Simulation summary

## hcp Cd (space group P63/mmc)
GGA-PBEsol results
volume: 21.0 Å³/atom
experiment: volume = 21.59 Å³/atom (diffraction)

## calcite-type ScBO3 (space group R-3c, #167), at 4.5 GPa
PET-MAD-S 1.6 (machine-learned potential) results
volume: 9.8 Å³/atom
experiment: ScBO3 (R-3c) at ambient pressure: volume = 9.93 Å³/atom (diffraction)

## InGaN2 (space group P3m1)
GFN1-xTB (tight binding) results
volume: 15.0 Å³/atom

## Heusler ZrCu2Al (space group Fm-3m)
PW91 results
volume: 15.3 Å³/atom

## IrCuAl4 (space group I422, #97)
r2SCAN meta-GGA results
volume: 15.0 Å³/atom

## γ-CuTi-type TiAg
GGA-PBEsol results
volume: 16.6 Å³/atom
experiment: TiAg (P4/mmm): volume = 17.17 Å³/atom (diffraction)

## zinc-blende CdTe (space group F-43m), +2.4% uniaxial strain along [110]
PBEsol+D3 results
volume: 33.0 Å³/atom
experiment: unstrained CdTe (F-43m): volume = 34.01 Å³/atom (diffraction)

## fcc Ir (space group Fm-3m, #225), at 10 GPa
PET-MAD-S 1.6 (machine-learned potential) results
volume: 13.8 Å³/atom
experiment: Ir (Fm-3m) at ambient pressure: volume = 14.15 Å³/atom (diffraction)

## ordered Cd0.5Hg0.5Te (space group R3m, #160)
PET-OMAD-S (machine-learned potential) results
volume: 34.4 Å³/atom

## YAlN2 (space group P3m1)
DFT-LDA results
volume: 13.8 Å³/atom

## C54-TiSi2, +2% biaxial strain in the (001) plane
r2SCAN meta-GGA results
volume: 14.5 Å³/atom
experiment: unstrained TiSi2 (Fddd): volume = 14.14 Å³/atom (diffraction)

## anatase TiO2 (space group I41/amd, #141), +1.5% biaxial strain in the (110) plane
GGA-PBEsol results
volume: 11.5 Å³/atom
experiment: unstrained TiO2 (I41/amd): volume = 11.17 Å³/atom (diffraction)

## AlB2-type VB2 (space group P6/mmm), +0.75% uniaxial strain along [11-20]
AM05 results
volume: 7.7 Å³/atom
experiment: unstrained VB2 (P6/mmm): volume = 7.93 Å³/atom (295 K, diffraction)

## rock-salt CaO
PET-MAD-S 1.6+D3(BJ) (machine-learned potential) results
volume: 13.6 Å³/atom
experiment: volume = 13.92 Å³/atom (298 K, diffraction)

## LiMg7 (space group P-6m2, #187)
PET-OMAD-S (machine-learned potential) results
volume: 21.9 Å³/atom

## LaGa2 (space group P6/mmm, #191)
PET-OMAD-S (machine-learned potential) results
volume: 23.0 Å³/atom
experiment: volume = 23.71 Å³/atom (diffraction)

## InAlP2 (space group P-4m2)
GFN1-xTB (tight binding) results
volume: 23.7 Å³/atom

## rock-salt LiCl, at 2.5 GPa
PET-OMAD-S (machine-learned potential) results
volume: 15.3 Å³/atom
experiment: LiCl (Fm-3m) at ambient pressure: volume = 17.00 Å³/atom (diffraction)

## beta-CuI (space group P63mc, #186)
PW91 results
volume: 28.3 Å³/atom
experiment: volume = 28.51 Å³/atom (diffraction)

## 1T-LiTiS2 (space group P-3m1)
WC results
volume: 15.5 Å³/atom
experiment: volume = 16.03 Å³/atom (diffraction)

## GaBAs2 (space group R3m, #160), -1.5% biaxial strain in the (0001) plane
revPBE results
volume: 18.7 Å³/atom

## KLiTe (space group P4/nmm)
vdW-DF-C09 results
volume: 29.2 Å³/atom
experiment: volume = 30.12 Å³/atom (diffraction)

## ordered Nb0.5Ta0.5W (space group P4/mmm, #123)
GGA-PBEsol results
volume: 16.5 Å³/atom

## pyrite-type AuSb2, at 2 GPa
DFT-LDA results
volume: 24.3 Å³/atom
experiment: AuSb2 (Pa-3) at ambient pressure: volume = 24.60 Å³/atom (diffraction)